compound & space group & system & functional & remark & result & experiment \\
\hline
uranium trialuminide & Pm-3m & - & PBEsol & not the ground state & volume per atom 18.8 A^3/atom & volume = 19.23 Å³/atom (diffraction) \\
Mg3RuPd2Pb3 & P-62m & - & PET-OMAD-S (machine-learned potential) & without LO-TO splitting & highest Γ-point phonon frequency 223 cm-1 & - \\
NbWCo10 & P312 & at 1.5 GPa & TM & - & average DOS within approximately ±0.4 eV of the Fermi level 1.191 states/eV per atom; spin polarisation in the vicinity of the Fermi level -43.29 %; largest atomic spin magnetic moment 1.333 μ_B & - \\
Ru3Co2Si5 & R-3m & - & PBEsol & - & formation energy from the elements -0.55 eV atom⁻¹ & - \\
Pt7Cu & Fm-3m & -1% uniaxial strain along [111] & HSE06 & - & average DOS within approximately ±0.2 eV of the Fermi level 0.688 states/eV per atom & - \\
ordered MgSn0.5Si0.5N2 & I-42m & +1% uniaxial strain along [001], other dimensions held & HSE06 & - & calculated E_g^dir 3.206 eV; median of the energy distribution of optical transitions 8.927 eV; total energy per atom referenced to zero strain 0.863 meV/atom; σ_uniaxial (tensile > 0) 2.499 GPa & - \\
Mn3Pt5 & P2/m & +1% biaxial strain in the (001) plane, other dimensions held & HSE06 & - & calculated band gap E_g 0.00 eV & - \\
Mg2TiO4 & P4122 & - & SevenNet-l3i5 (machine-learned potential) & - & volume per atom 11.0 A^3/atom & - \\
RbVOCl4 & C2 & - & HSE06+D3(BJ) & - & calculated band gap E_g 2.57 eV & - \\
calcium metaborate & Cccm & - & DSH & - & calculated band gap E_g 9.55 eV & - \\
C6H4S4 & P-1 & at 1 GPa & PBEsol+D3(BJ) & doubtful & electron effective mass 2.76 m0 & - \\
carbon dioxide & Pbcn & - & LMBJ & - & calculated band gap E_g 10.45 eV & - \\
ordered Sc0.25In0.5Ga0.25N & Cmmm & - & HSE06 & doubtful & hole eff. mass (directional harmonic avg.) 0.440 m0 & - \\
KHSO3 & P-1 & - & MACE-MPA-0 (machine-learned potential) & - & bulk modulus 17 GPa & - \\
ordered Ba1.5Ca0.5Ti2O5 & I4/mmm & on the lattice of Ba3EuTi4O10 & r²SCAN & - & calculated band gap E_g 0.00 eV & - \\
Pd2AuMg & P4_2/mmc & +1% uniaxial strain along [110] & PET-MAD-S 1.6 (machine-learned potential) & - & total energy per atom referenced to zero strain 0.480 meV/atom; σ_uniaxial (tensile > 0) 0.957 GPa & - \\